First-principles data

crystal  space group  system  theory  remark  result  lab value
Ga3Al3P4N2  P3m1  -  LDA  doubtful: it includes the strain energy of another functional's geometry  energy of formation -0.54 eV/atom  -
Sr2Cu3O5  Immm  -1.5% (001) biaxial strain  r2SCAN  doubtful  energy relative to the unstrained cell 4.319 meV/atom  -
HfNi4Li  F-43m  -  SevenNet-l3i5 (machine-learned potential)  -  energy of formation -0.39 eV/atom  -
InAlB2P4  P3m1  -  rVV10  doubtful: it includes the strain energy of another functional's geometry  energy of formation -0.03 eV/atom  -
α-cristobalite silicon dioxide  -  -  GW (G0W0@HSE06)  -  calculated smallest direct gap 9.266 eV  SiO2 (P42/mnm): optical gap = 8.75 eV (single crystal, 290 K, optical absorption threshold)
Mg4TiSnO8  P-1  -  PBEsol  -  mean electron mass 0.88 m_e  -
MgTe2O5  C2/c  -  MS1  -  calculated smallest direct gap 3.096 eV  -
tetragonal scheelite BiVO4  I41/a  -2% uniaxial strain along [001]  r2SCAN  -  volume 12.6 Å³/atom  unstrained BiVO4 (Pbcn): volume = 13.51 Å³/atom (diffraction)
Ni2Cu  P-3m1  -  LDA (VWN)  -  net moment 0.28 μB/atom  -
ReCo2Si  Fm-3m  -  HSE06  doubtful: it includes the strain energy of another functional's geometry  energy of formation -0.06 eV/atom  -
Ni10SnSiSe4  Cmmm  -0.8% uniaxial strain along [001]  r2SCAN+rVV10  -  volume 14.6 Å³/atom  -
SnTe3  P4/mmm  -  r2SCAN  -  lattice constant a 4.477 Å; lattice constant c 6.453 Å; density 6.439 g/cm³; mean distance to the nearest neighbour 3.166 Å  -
ordered In0.6Ga0.4Sb0.8As0.2  I-4m2  -  PET-OMat-S (machine-learned potential)  -  shear modulus (Hill average) 21.67 GPa; Young's modulus (Hill average) 55.24 GPa; elastic constant C11 73.89 GPa; elastic constant C12 17.39 GPa; elastic constant C13 31.33 GPa; elastic constant C33 59.40 GPa  -
Ta6NbWC4N4  Fmm2  +1% uniaxial strain along [010]  r2SCAN  -  volume 11.1 Å³/atom  -
Ba4YSbS8  Cmmm  -  PBE0  -  calculated band gap 1.96 eV  -
Eu2H3F  P-3m1  -  PBEsol+SOC  -  net moment 2.32 μB/atom  -
V8CrRe  C2/m  -  r2SCAN  -  calculated band gap 0.00 eV  -
bismuth trisulfide  P31c  +1.6% (0001) biaxial strain, out-of-plane dimension fixed  MN12-SX  -  calculated smallest direct gap 1.897 eV  Bi2S3 (Pnma): smallest direct gap = 1.7 eV (electrodeposited film)
PtS2Cl6  P-1  under 2 GPa pressure  r2SCAN+rVV10  doubtful  hole mass (harmonic mean over directions) 2.159 m_e  -
Ni2In  Pnma  -  r2SCAN  -  volume 13.5 Å³/atom  Ni2In (P63/mmc): volume = 12.97 Å³/atom (diffraction)
CAl4I6O  R3m  -  LDA  -  volume 32.1 Å³/atom  -
Pb2CdSnSe2S2  Pm  -  SOGGA11  -  volume 25.0 Å³/atom  -
AuCuAgSn  Ama2  -  PET-OMat-S (machine-learned potential)  without LO-TO splitting  top optical phonon 164 cm-1  -
ordered Ge1.25Si1.75C  Pm  under 20 GPa pressure  PET-OMAD-S (machine-learned potential)  -  volume 13.4 Å³/atom  -
W2MoSe6  P-6m2  under 2 GPa pressure  DD-RSH-CAM  -  calculated band gap 1.34 eV  -
Hg4P6N12O  I-43m  -  SCAN  -  mean electron mass 0.77 m_e  -
Nb8Fe  Fmmm  under 4 GPa pressure  PET-OMat-S (machine-learned potential)  -  volume 17.1 Å³/atom  -
C8H20Cl4Se2Sn  P21/c  at 0.5 GPa  r2SCAN+D3(BJ)  -  longest distance from Se to its first shell of neighbours 1.971 Å; change in volume -3.734 %  -
PbCdSn2TeSe3  C2  -  HSE06  doubtful: it includes the strain energy of another functional's geometry  energy of formation -0.45 eV/atom  -
HfCrPd6  P4/mmm  -  r2SCAN-L  -  density of states within about 0.2 eV of the Fermi level 0.873 states/eV per atom; spin polarisation near the Fermi level 45.37 %; largest spin moment on one atom 3.422 μB  -
C2N2Se4  P21/c  -  rVV10  -  density 3.191 g/cm³; mean distance to the nearest neighbour 1.634 Å; lattice constant a 9.062 Å; lattice constant b 8.433 Å; lattice constant c 10.60 Å; β of the conventional cell 109.0 °  -
Sc2NbSbO8  Cmmm  -  PBEsol  -  calculated smallest direct gap 1.386 eV  -